Computed values

HgCl (I4/mmm) by r2SCAN+D3 (remark: the highest polar mode's) -> frequency of the q = 0 transverse optical mode 227 cm⁻¹
α-CoI2 (P-3m1, #164) by PBEsol -> atomic volume 26.2 A^3/atom
rhombohedral BiI3 by BEEF-vdW -> unit-cell edge length a 7.839 Å, lattice parameter c 22.410 Å [experiment: a = 7.525, c = 20.703 Å (trigonal layered)]
chalcopyrite AgGaSe2 (I-42d) by PBE0 -> calculated direct band gap 2.01 eV [experiment: band gap = 1.8 eV (chalcopyrite, 298 K)]
Ba2InTe5Y (Cmc21, #36) by r2SCANh -> calculated bandgap energy 1.60 eV [experiment: band gap = 1.36 eV (powder, diffuse reflectance)]
tetragonal AgInSe2 by vdW-DF-cx -> atomic volume 27.7 A^3/atom [experiment: volume = 27.00 Å³/atom (diffraction)]
BiCdClO2 (P21/m, #11) by BLYP (remark: it relaxed far from the starting structure) -> unit-cell edge length a 6.790 Å, lattice parameter b 4.308 Å, lattice parameter c 7.794 Å, lattice parameter β 89.87 degrees [experiment: a = 7.588, b = 4.14, c = 6.059 Å (293 K, powder X-ray diffraction, on the paper's own axes)]
pyrite-type S2Zn by vdW-DF-cx -> unit-cell edge length a 5.914 Å [experiment: a = 5.954 Å (pyrite, synthesized under high pressure)]
C-type O3Y2, based on the r2SCAN crystal structure by G0W0@HSE06 -> calculated direct band gap 6.67 eV [experiment: band gap = 5.6 eV (cubic)]
A15 GeV3 (Pm-3n, #223) by PET-OMat (a learned potential that was trained on PBE), at its own relaxed structure and not DFT's -> atomic volume 13.5 A^3/atom [experiment: volume = 13.48 Å³/atom (diffraction)]
1T-Se2Sn by vdW-DF-cx -> atomic volume 25.7 A^3/atom [experiment: volume = 25.73 Å³/atom (diffraction)]
MgFe2O4 (Imma) by LDA -> spin magnetic moment of Fe 3.01 Bohr magnetons [experiment: MgFe2O4 (spinel, Fd-3m): ordered moment = 3.89 μB (for Fe, Fe3+ on tetrahedral A site, 14 mol% Mg on A sites, neutron diffraction)]
xenotime O4PY (I41/amd, #141), based on the r2SCAN crystal structure by HISS -> calculated direct band gap 9.06 eV [experiment: optical gap = 8.55 eV (powder, 7 K, exciton peak in VUV luminescence excitation spectrum)]
Cr2K3P3S12 (P21/c, #14) by PBE0 (remark: it relaxed far from the starting structure) -> calculated bandgap energy 3.84 eV
NH4Cl (P-43m) by AM05 -> atomic volume 9.4 A^3/atom
Na2OSb2Ti2 (I4/mmm, #139) by BEEF-vdW -> spin magnetic moment of Ti 0.43 Bohr magnetons
AuHf2 (I4/mmm, #139) by PBEsol -> unit-cell edge length a 3.206 Å, lattice parameter c 11.547 Å [experiment: a = 3.231, c = 11.606 Å (C11b)]
Cu4O3 (I41/amd, #141) by BLYP -> spin magnetic moment of Cu 0.42 Bohr magnetons [experiment: ordered moment = 0.46 μB (for Cu, on Cu²⁺, the only magnetic site, by neutron diffraction, on a natural single crystal)]
wolframite-type MgO4W by BLYP -> clamped-ion dielectric permittivity ε(∞) 4.29
rocksalt IK by PBEsol -> P-wave velocity 2.52 km/s, v_T 1.38 km/s, Debye temperature θ_D 125 K [experiment: longitudinal speed of sound = 2.57 km/s (298 K), transverse speed of sound = 1.371 km/s (NaCl structure, polycrystal, derived from elastic constants and density, VRH average), Debye temperature = 132 K (rocksalt, calorimetric, low-temperature limit)]
Heusler GeLiPd2 by PBE -> unit-cell edge length a 6.080 Å [experiment: a = 6.008 Å (Heusler L21, 300 K, powder XRD)]
manganosite (MnO) by RPBE -> atomic volume 11.3 A^3/atom [experiment: volume = 10.97 Å³/atom (diffraction)]
Al2Be3O18Si6 beryl by B3LYP -> bulk modulus K 180 GPa [experiment: bulk modulus = 181 GPa (beryl, 298 K, adiabatic, Voigt-Reuss-Hill average)]
hexagonal La2O2S (P-3m1, #164) by LAK -> atomic volume 20.4 A^3/atom [experiment: volume = 19.70 Å³/atom (diffraction)]
Ba2In2Se5 (Pbca) by PBE+D3 -> heat of formation -1.28 eV atom⁻¹
galena (PbS) by HSE06 -> top Γ-point phonon frequency ν_max with the long-range dipole-dipole (LO-TO) correction 227 cm⁻¹, zone-center LO phonon frequency 227 cm⁻¹ [experiment: zone-centre LO phonon = 25.4 meV, or 205 cm⁻¹ (rock salt, 4 K)]
AuSe (C2/m, #12) by vdW-DF2 -> heat of formation -0.16 eV atom⁻¹ [experiment: formation enthalpy = -3.9 kJ/mol, or -0.02 eV/atom (β, 298 K)]
CrS (C2/c, #15) by r2SCANh -> calculated direct band gap 1.47 eV
B11 AgTi by r2SCAN-L -> atomic volume 17.4 A^3/atom [experiment: AgTi (P4/mmm): volume = 17.17 Å³/atom (diffraction)]
ferruccite (BF4Na) by revTPSS -> atomic volume 12.8 A^3/atom [experiment: volume = 12.11 Å³/atom (diffraction)]
Bi2O2Se (I4/mmm, #139) by revTPSS -> unit-cell edge length a 3.895 Å, lattice parameter c 12.165 Å [experiment: a = 3.88, c = 12.16 Å (tetragonal layered)]
ICl (P21/c) by LDA -> atomic volume 29.9 A^3/atom [experiment: volume = 35.72 Å³/atom (diffraction)]